Calculated properties

According to r2SCAN+D3(BJ), a freestanding sheet of In2TeSe (C2/m) (1L nanosheet) has an E_vac − E_VBM of 5.4 eV. At the DFT (PBE) level, Nb4N5 (I4/m) shows a formation energy of -1.1 eV per atom. At the PBE+D3(BJ) level, a neutral Te-on-Bi antisite in Bi2Sb2Se3Te3 (P-1) (30-atom cell) shows a mean outward displacement of first-shell atoms from the defect site of -0.022 Å and a maximum host-atom displacement Δr_max of 0.196 Å. At the DFT (PBEsol) level, rutile VO2 shows a calculated E_gap of 0.0 eV. In the lab, VO2 (P21/c) shows a band gap of 0.6 eV. At the DFT-LDA level, the (010) surface of PtPdSi2 (P21/m) (7.1 Å film) shows an avg. NN distance rNN of 2.368 Å, a film thickness t from the outermost nuclear positions of 5.286 Å and a minimum nearest-neighbour distance of 2.332 Å. At the vdW-DF-cx level, the (110) surface plane of bcc W (6.7 Å slab) shows an E_vac − EF of 5.0 eV. In the lab, the (110) surface of W (Im-3m) shows a work function of 5.22 eV (single crystal, (110) face, field emission). At the DFT (PBEsol) level, HfNiSi (F-43m) shows an atomic volume of 16 Å³ per atom. At the DFT (PBEsol) level, the point defect V_Sn (q = 0) in rocksalt SnTe (32-atom host supercell) (remark: doubtful: the moment doesn't fit the electron count, so bands are partly filled on this k-mesh) shows a total spin moment per cell of 0.910 Bohr magnetons and a maximum atom-resolved spin moment of 0.052 Bohr magnetons. At the DFT (PBE) level, AlSc3N4 (P21/m) shows a formation energy of -1.7 eV per atom. At the GLLB-SC level, a freestanding sheet of Ga2SeS (P63mc) (1L nanosheet) shows a hole effective mass (harmonic mean over directions) of 3.211 mₑ. At the DFT (PBEsol) level, the point defect V_La (q = 0) in LaCsS2 (R-3m) (28-atom supercell, +2% in-plane biaxial strain, (0001)-oriented in the ordered crystal's frame) shows a mean outward displacement of first-shell atoms from the defect site of 0.402 Å and a maximum host-atom displacement Δr_max of 0.412 Å. At the DFT (PBEsol) level, the (010) surface plane of ZnHgCd3Te5 (Cm) (9.1 Å slab) shows an avg. NN distance rNN of 2.701 Å, a film thickness t from the outermost nuclear positions of 7.388 Å and a minimum nearest-neighbour distance of 2.578 Å. At the DFT (PBEsol) level, W4Ti (C2/m) shows an atomic volume of 16 Å³ per atom. According to PET-MAD-S 1.6 (machine-learned potential), Zn6Be4SeS3Te6 (Pm) has a formation energy of -0.7 eV per atom. At the DFT (PBEsol) level, AlScO3 (R3c) (remark: without LO-TO splitting) shows an ω_max(Γ) of 700 cm-1. At the MACE-MPA-0+D3(BJ) (machine-learned potential) level, Al2GaSb3 (P3m1) shows an atomic volume of 29 Å³ per atom. According to DFT (PBEsol), the (10-10) surface plane of MgS (P63mc) (10.4 Å slab) has an avg. NN distance rNN of 2.379 Å, a film thickness t from the outermost nuclear positions of 9.780 Å and a minimum nearest-neighbour distance of 2.294 Å. At the SevenNet-0 (machine-learned potential) level, Sr2HfZrO6 (R3m) shows a formation energy of -3.3 eV per atom. According to DFT (PBEsol), WGe2SiO8 (Cmm2) has a density of states within about 0.4 eV of the Fermi energy of 0.235 states/eV per atom. At the DFT (PBE) level, FeTiB2 (Pmn21) (remark: not the ground state) shows a density of states within about 0.4 eV of the Fermi energy of 0.550 states/eV per atom, an electron spin polarization in an energy window around EF of 2.49 % and a maximum atom-resolved spin moment of 1.357 Bohr magnetons. At the DFT (PBE) level, InHg (R-3m) shows a cell parameter a of 3.710 Å, a c-axis length of 13.60 Å, a density ρ of 9.691 g/cm3, an avg. NN distance rNN of 3.119 Å and a minimum nearest-neighbour distance of 3.119 Å. Experimentally, it has a = 3.576, c = 13.068 Å (diffraction). According to DFT (PBEsol), the (001) surface of WMo2 (Fmmm) (6.7 Å film) has an avg. NN distance rNN of 2.657 Å, a film thickness t from the outermost nuclear positions of 4.285 Å and a minimum nearest-neighbour distance of 2.657 Å. At the SevenNet-0 (machine-learned potential) level, the point defect Al_Si (site 1 of 2) in Si3GeO8 (C2) (1/12 substitution) shows a substitution energy E_sub of 1.6 eV. At the HSE06@PBE level, the (0001) surface plane of corundum-type Ga2O3 (6.7 Å slab) shows an E_vac − E_VBM of 8.2 eV. According to SevenNet-l3i5 (machine-learned potential), the point defect V_N (q = 0) in Li4NF (I41/a) (pure-element reservoirs, 24-atom supercell) has an E_f of 3.7 eV. According to DFT (PBEsol), the (010) surface of Ge2SiN4 (P21/m) (6.0 Å film) has an avg. NN distance rNN of 1.737 Å, a film thickness t from the outermost nuclear positions of 5.128 Å and a minimum nearest-neighbour distance of 1.634 Å. At the r2SCAN meta-GGA level, O substituting for N (next to 4 Ta and 2 W) in TaWN2 (Pmm2) (6.25% O) shows a cell parameter a of 2.881 Å, a unit-cell edge length b of 2.902 Å, a c-axis length of 5.073 Å, a mean distance between the dopant and its 6 nearest neighbours of 2.291 Å and a lattice volume change on a per-atom basis of 0.775 %. According to DFT-LDA, the point defect V_Ga (q = 0) (site 4 of 4) in Al2Ga4N5P (P3m1) (pure-element reservoirs, 36-atom supercell) (remark: doubtful: it includes the strain energy of another functional's geometry) has an E_f of 5.6 eV. At the DFT (PBE) level, the (010) surface plane of Mo2WTaSi8 (Cmm2) (11.8 Å slab) (remark: doubtful: it includes the strain energy of another functional's geometry) shows a surface energy of 2.2 J m-2. According to DFT (PBEsol), the (100) surface plane of R-Nb2O5 (6.4 Å slab) has an avg. NN distance rNN of 1.872 Å, a film thickness t from the outermost nuclear positions of 4.576 Å and a minimum nearest-neighbour distance of 1.825 Å. At the SevenNet-0 (machine-learned potential) level, HfSnGeSiO8 (P2) shows an atomic volume of 10 Å³ per atom. According to DFT (PBEsol), the (110) surface plane of tetragonal zircon VBiO4 (I41/amd) (10.5 Å slab) has an E_vac − E_VBM of 7.7 eV.